Calculated properties

2H-SiGe, -2.4% [0001] uniaxial strain; GFN1-xTB (tight binding); theoretical energy band gap: 0.32 eV [observed: Si0.5Ge0.5 (alloy, amorphous): optical gap 1.43 eV (film, hydrogenated a-Si,Ge:H, about 50 at.% Ge, magnetron sputtered, Tauc plot)]
AlGaIn2O6 (P-6m2), under biaxial strain of -2.25% in the (0001) plane, other dimensions fixed; HSE06@PBE; theoretical energy band gap: 3.88 eV
In2GaAl3N6 (Cm), -0.75% biaxial strain in the (001) plane; PBEsol; theoretical energy band gap: 1.64 eV
AlIn5As6 (P3m1), -0.75% equibiaxial strain in (0001); PBE (remark: doubtful: so small a gap may close between the k-points); theoretical energy band gap: 0.09 eV
Al3AsSb2 (P3m1), -1% equibiaxial strain in (10-10); PBE; theoretical energy band gap: 0.41 eV
ReW3 (P2/m), under biaxial strain of +2% in the (001) plane, other dimensions fixed; WC; theoretical energy band gap: 0.00 eV [observed: unstrained ReW3 (A15, Pm-3n): band gap 0 eV (a metal, no gap)]
Si2GeO6 (C222); HSE06@PBE; theoretical energy band gap: 6.40 eV
Ba2ZrSnO6 (I4/m); HSE06@PBE (remark: doubtful: the step to a band edge, which was taken from another method's bands, may not hold here); theoretical energy band gap: 6.05 eV [observed: BaZr0.5Sn0.5O3 (alloy, Pm-3m): band gap 4.2 eV (UV-vis diffuse reflectance at room temperature)]
Ruddlesden–Popper Nb2SrLi2O7 (I4/mmm), under biaxial strain of +2% in the (001) plane, other dimensions fixed; PBE; theoretical energy band gap: 1.57 eV
LuCrO3 (lutetium chromite) (Pnma), at 6 gigapascals; r2SCAN (remark: not the ground state); theoretical energy band gap: 2.31 eV
Se (C2/m), at 1.5 GPa; PBEsol; theoretical energy band gap: 0.00 eV [observed: Se (hexagonal tellurium structure) at ambient pressure: band gap 1.8 eV (298 K)]
alpha-quartz SiO2 (P3121), +2% biaxial strain in the (0001) plane; GW (G0W0 from PBE); theoretical energy band gap: 8.61 eV [observed: unstrained SiO2 (quartz, P3121): band gap 9.0 eV (approximate)]
VMoS2Se2 (P3m1), +3% equibiaxial strain in (0001); LDA; theoretical energy band gap: 0.00 eV
Sc2AsPO8 (I-4m2), +1% uniaxial strain along [100]; optB88-vdW; theoretical energy band gap: 3.78 eV
WMoS4 (P-6m2), +1.5% uniaxial strain along [0001]; HSE06@PBE; theoretical energy band gap: 1.49 eV [observed: unstrained WMoS4 (alloy, P63/mmc): band gap 1.4 eV (photoluminescence at ambient conditions)]
m-hafnium oxide; HSE06; theoretical energy band gap: 5.58 eV [observed: band gap 6.0 eV (monoclinic, approximate)]
Al2PAs (R3m), -0.5% equibiaxial strain in (0001); LDA; theoretical energy band gap: 1.29 eV
C (carbon) (Ia-3), +1.2% equibiaxial strain in (110); LDA; theoretical energy band gap: 2.55 eV [observed: unstrained C (phase not stated): band gap 5.5 eV (293 K, insulating carbon)]
BAl5N5P (P3m1); HSE03; theoretical energy band gap: 2.15 eV
Ta3SiC4 (P-43m); MS2; theoretical energy band gap: 0.00 eV
MnP-type nickel germanide, -0.5% [001] uniaxial strain; LDA; theoretical energy band gap: 0.00 eV
Ni3NCl3 (Pm-3m); PW91+U; theoretical energy band gap: 0.00 eV
Zr3HfO8 (Pm), +2.4% equibiaxial strain in (001); HSE06@PBE; theoretical energy band gap: 6.22 eV
GaP (R-3m); HSE06@PBE; theoretical energy band gap: 1.43 eV [observed: GaP (phase not stated): band gap 2.34 eV (0 K value listed with Varshni parameters)]